Computed values

Within PBE, CrFeO₃ (R3c) (+1% (0001) biaxial strain) is found to have a calculated bandgap energy of 0.56 eV. In the lab, unstrained CrFeO3 (alloy, R-3c) shows a band gap of 1.67 eV (diffuse reflectance at room temperature).
CuO (P4₂/mmc) (+1% (001) biaxial strain) was studied in LDA (remark: without LO-TO splitting), where its ω_max(Γ) equals 569 1/cm. In experiments on unstrained CuO (monoclinic tenorite, C2/c), the highest zone-centre phonon is 633.5 cm⁻¹ (powder, in situ Raman).
Within PBE, NiCu₂Zn (P4/mmm) (under uniaxial strain of -1.5% in the [001] direction) is found to have a strain averaged over the two transverse directions of 0.575 %.
YScIn₂N₄ (Cm) (+1% (100) biaxial strain) was studied in r2SCAN, where its E_strain equals 2.920 meV per atom and its average in-plane stress (σxx + σyy)/2 (tensile > 0) equals 3.860 GPa.